{"formula": "Mg2LuAg", "sg": "F-43m", "xc": "HSE", "density of states within about 0.2 eV of the Fermi level [states/eV per atom]": 0.455, "mean Fermi velocity [10⁵ m/s]": 6.220}
{"formula": "gamma′-Co4N", "case": "under biaxial strain of +2.4% in the (001) plane, other dimensions fixed", "xc": "GGA-PBEsol", "density of states within about 0.2 eV of the Fermi level [states/eV per atom]": 1.352, "spin polarisation near the Fermi level [%]": -80.65, "largest spin moment on one atom [μB]": 1.951, "energy relative to the unstrained cell [meV/atom]": 19.93, "mean in-plane stress, positive in tension [GPa]": 12.57, "observed": "Co4N (Pm-3m): ordered moment = 1.75 μB (film, for Co, 17 K, polarised neutron reflectivity at 0.5 T)"}
{"formula": "Ga3Sc2La", "sg": "P4/mmm", "case": "under biaxial strain of +1.6% in the (001) plane, other dimensions fixed", "xc": "r²SCAN", "density of states within about 0.2 eV of the Fermi level [states/eV per atom]": 0.473, "energy relative to the unstrained cell [meV/atom]": 5.282, "mean in-plane stress, positive in tension [GPa]": 2.378}
{"formula": "VTl2F4", "sg": "I4/mmm", "xc": "PBEsol+SOC", "density of states within about 0.2 eV of the Fermi level [states/eV per atom]": 0.414, "largest spin moment on one atom [μB]": 2.487, "largest orbital moment on one atom, in size [μB]": 0.041}
{"formula": "MoZrSe4", "sg": "C2/m", "xc": "optB86b-vdW", "density of states within about 0.2 eV of the Fermi level [states/eV per atom]": 0.787, "spin polarisation near the Fermi level [%]": 16.07, "largest spin moment on one atom [μB]": 0.694}
{"formula": "AlInCu2Pt2Ti2", "sg": "P-4m2", "xc": "BEEF-vdW", "density of states within about 0.2 eV of the Fermi level [states/eV per atom]": 0.473}
{"formula": "PdCu3", "sg": "I4/mmm", "xc": "HSE", "density of states within about 0.2 eV of the Fermi level [states/eV per atom]": 0.237, "mean Fermi velocity [10⁵ m/s]": 10.94}
{"formula": "MoAs2", "sg": "C2/m", "case": "pressurized to 20 GPa", "xc": "LDA", "density of states within about 0.2 eV of the Fermi level [states/eV per atom]": 0.290}
{"formula": "SnNi3", "sg": "P6_3/mmc", "xc": "PBEsol+SOC", "density of states within about 0.2 eV of the Fermi level [states/eV per atom]": 0.584}
{"formula": "Zn2Ni6N", "sg": "Fm-3m", "xc": "HISS", "density of states within about 0.2 eV of the Fermi level [states/eV per atom]": 0.443}
{"formula": "AlAu2Zn", "sg": "P4/mmm", "case": "at the lattice parameters of MgAu2Al", "xc": "LDA", "density of states within about 0.2 eV of the Fermi level [states/eV per atom]": 0.264, "mean Fermi velocity [10⁵ m/s]": 11.88}
{"formula": "InZnF6", "sg": "R-3", "case": "[0001], [1-100] shear strain component = +5.4%", "xc": "LDA", "density of states within about 0.2 eV of the Fermi level [states/eV per atom]": 0.972}
{"formula": "Si4GeSn3", "sg": "Cmm2", "case": "(001) biaxial strain, ε = +1.5%", "xc": "v2-sregTM", "density of states within about 0.2 eV of the Fermi level [states/eV per atom]": 0.021}
{"formula": "Nb2AlC", "sg": "R-3m", "case": "+3% biaxial strain in the (0001) plane, other dimensions held", "xc": "GGA-PBEsol", "density of states within about 0.2 eV of the Fermi level [states/eV per atom]": 0.522, "mean Fermi velocity [10⁵ m/s]": 4.250, "energy relative to the unstrained cell [meV/atom]": 32.02, "mean in-plane stress, positive in tension [GPa]": 10.97}
{"formula": "FeSi", "sg": "Pm-3m", "xc": "TM", "remark": "doubtful: the average over energy may be far from the value at the Fermi level itself, and can even change the other way", "density of states within about 0.2 eV of the Fermi level [states/eV per atom]": 0.278}
{"formula": "CuFeN", "sg": "P4/nmm", "case": "pressurized to 12 GPa", "xc": "GGA-PBEsol", "density of states within about 0.2 eV of the Fermi level [states/eV per atom]": 0.919, "spin polarisation near the Fermi level [%]": -45.93, "largest spin moment on one atom [μB]": 1.359}